DFT results

KBiS$_{2}$ (R$\bar{3}$m, #166), neutral V$_{Bi}$, 28-atom supercell
functional: LAK
calculated largest gap near E$_{F}$: 2.210 eV
calculated energy gap between occupied and unoccupied states: 0.000 eV
measured: undoped KBiS2 (R-3m): band gap 1.55 eV (powder, diffuse reflectance)

Sn$_{3}$Si$_{2}$CGe$_{4}$(100) surface (Imm2, #44), 6.0 Å thick
functional: GGA-PBEsol
average distance from each atom to its closest neighbor: 2.278 Å
film thickness measured between the outermost atomic centers: 5.044 Å
min. internuclear distance: 1.783 Å

Ba$_{2}$SnTiO$_{6}$ (Amm2, #38)
functional: GGA-PBEsol
a-axis lattice constant: 8.036 Å
length of lattice vector b: 5.768 Å
cell parameter along the c axis: 5.793 Å

Y$_{2}$Mn$_{2}$AlSb (Amm2, #38)
functional: GGA-PBEsol
remark: without LO-TO splitting
top zone-centre optical mode: 329 cm-1

AlIn$_{5}$As$_{6}$(010) surface (Cm, #8), 12.7 Å thick
functional: GGA-PBEsol
average distance from each atom to its closest neighbor: 2.561 Å
film thickness measured between the outermost atomic centers: 11.32 Å
min. internuclear distance: 2.463 Å

AlCu, (100)-oriented film, roughly 11 angstroms thick
functional: r²SCAN
work function Φ: 4.68 eV

MnSb, (10$\bar{1}$0)-oriented film, roughly 10 angstroms thick
functional: WC
work function Φ: 4.59 eV

Ge$_{3}$Si (P$\bar{1}$, #2), neutral Si$_{Ge}$ (site 1 of 3), 32-atom host supercell, Ge-rich regime
functional: r²SCAN+D3(BJ)
remark: doubtful: it includes the strain energy of another functional's geometry
defect formation enthalpy ΔH$_{f}$: -0.06 eV